Simulation summary

crystal	space group	case	functional	remark	result	measured
InZnScO₄	R3m, No. 160	biaxial ε∥ = +0.5%, (0001) plane	DFT-PBEsol	-	out-of-plane strain normal to (0001) -0.432 %	-
ZnCuO₂	P3m1, No. 156	-	DFT-r2SCAN	-	magnetic moment 0.2 μ_B/atom	-
W₃GeSi₅	Imm2, No. 44	-	DFT-PBE	-	mean atomic volume 14 Å3/atom	-
MnP₂O₇	P6₃/m, No. 176	alternating spin-up and spin-down (0001) planes	DFT-PBEsol	-	mean atomic volume 12 Å3/atom	-
In2GaAlO6	P-6m2	-4.5% biaxial strain in the (0001) plane, other dimensions held	DFT-PBE	-	E_strained − E_unstrained 69.22 meV atom⁻¹; ⟨σ∥⟩ (tension positive) -23.21 GPa	-
WMoS3Se	P3m1	+1.6% biaxial strain in the (0001) plane	DFT-PBEsol	-	computed direct gap Eg,dir 0.956 eV	-
ordered AuCl₀.₅Br₀.₅	I4₁md, No. 109	biaxial ε∥ = -2.4%, (001) plane	DFT-PBE	-	out-of-plane strain normal to (001) 2.146 %	-
molybdenum digermanide	Pnma, No. 62	-	PW91	doubtful: it includes the strain energy of another functional's geometry	ΔEf -0.1 eV per atom	-
Ge₂Ga₂Te₅	P3̄m1, No. 164	biaxial ε∥ = +1%, (0001) plane	rev-vdW-DF2	doubtful	DOS near EF (about ±0.2 eV) 0.380 states/eV per atom; E_strained − E_unstrained 1.189 meV atom⁻¹	-
ordered AlP₀.₂As₀.₈	R3m, No. 160	biaxial ε∥ = -1%, (0001) plane	vdW-DF-cx	-	mean atomic volume 23 Å3/atom	-
HfTiSi4	Amm2	-	DFT-r2SCAN	-	DOS near EF (about ±0.2 eV) 0.211 states/eV per atom	-
SnW₃Se₅Te₃	Pm, No. 6	uniaxial strain ∥ [010]: -3%	PBE+D3(BJ)	-	longest W bond length in the first coordination shell 2.770 Å; mean transverse strain ε_trans 0.621 %	-
Al₂GaYN₄	P3m1, No. 156	-	DFT (LDA)	-	harmonic mean of the directional hole effective masses 0.792 m0	-
ScYLa₂O₆	P3m1, No. 156	-	vdW-DF	-	harmonic mean of the directional hole effective masses 2.857 m0	-
GaP	F-43m	on the lattice of InP	LAK	-	incompressibility 26 GPa	unstrained GaP (zincblende, F-43m): bulk modulus 88 GPa
FeCo2	C2/m	-0.75% uniaxial strain along [001]	DFT-PBEsol	-	longest Co bond length in the first coordination shell 2.510 Å; mean transverse strain ε_trans 0.217 %	-
Heusler SnAg₂Li	-	-	r2SCAN+rVV10	-	DOS near EF (about ±0.2 eV) 0.224 states/eV per atom; Fermi-surface average of vF 12.53 10⁵ m/s	-
Sn₄NiCo	P4/mmm, No. 123	-	r2SCAN+rVV10	-	DOS near EF (about ±0.2 eV) 0.308 states/eV per atom	-
ordered W₀.₂₅Mo₀.₇₅S₁.₅Se₀.₅	Pm, No. 6	uniaxial strain ∥ [010]: -0.5%	r2SCAN+D3(BJ)	-	mean atomic volume 18 Å3/atom	-
HfWS₂Te₂	P6̄m2, No. 187	biaxial ε∥ = +0.5%, (0001) plane	rev-vdW-DF2	-	mean atomic volume 24 Å3/atom	-
Fe2SeTe	P-6m2	-	DFT-PBEsol	-	magnetic moment 0.8 μ_B/atom	-
brookite titania	Pbca, No. 61	biaxial ε∥ = -1.2%, (001) plane	DFT (LDA)	-	computed direct gap Eg,dir 2.217 eV	unstrained TiO2 (brookite, Pbca): band gap 3.2 eV (approximate)
Nb₃HfN₄	R3̄m, No. 166	pressure: 6 GPa	vdW-DF-cx	-	computed VBM–CBM gap 0.0 eV	-
Zn5S4Se	R3m	-	DFT-PBEsol	-	mean atomic volume 20 Å3/atom	-
Ni₄MgSrO₈	I4̄m2, No. 119	alternating spin-up and spin-down (100) planes	PBEsol+U	doubtful: it includes the strain energy of another functional's geometry	energy with respect to the ferromagnetically initialized state -14.16 meV per Ni atom	-
ZnNi2O4	Fd-3m	+1% biaxial strain in the (111) plane	DFT-PBEsol	-	cell length a 8.188 Å; D_calc 5.974 g/cc; average nearest-neighbor distance 1.941 Å; shortest Zn–neighbor distance in the first coordination shell 1.958 Å; longest Zn bond length in the first coordination shell 1.970 Å; out-of-plane strain normal to (111) -0.953 %	-
mercuric telluride	F4̄3m, No. 216	-	DFT-PBEsol	-	incompressibility 42 GPa	bulk modulus 42.3 GPa
Mo4S4Se3Te	P3m1	-	PBE+D3(BJ)	-	cell length a 3.236 Å; lattice constant c 25.00 Å; D_calc 6.419 g/cc; average nearest-neighbor distance 2.461 Å; shortest S–neighbor distance in the first coordination shell 2.399 Å; longest S bond length in the first coordination shell 2.411 Å	-
stannic oxide	P6₂22, No. 180	-	DFT-PBEsol	-	computed direct gap Eg,dir 1.733 eV	SnO2 (P42/mnm): band gap 3.6 eV (300 K, optical)
BaTi2NbO6	R32	at 6 GPa	DFT-PBEsol	-	mean atomic volume 11 Å3/atom	-
ordered Ba₀.₈Ca₀.₂SnO₃	P4/mmm, No. 123	-	LAK	doubtful: it includes the strain energy of another functional's geometry	ΔEf -2.5 eV per atom	-
ordered Si₀.₅Ge₀.₂₅Sn₀.₂₅	Cm, No. 8	uniaxial strain ∥ [100]: -2.4%	DFT-PBE	-	DOS near EF (about ±0.4 eV) 0.116 states/eV per atom; E_strained − E_unstrained 4.978 meV atom⁻¹; σ (uniaxial, tension positive) -2.656 GPa	-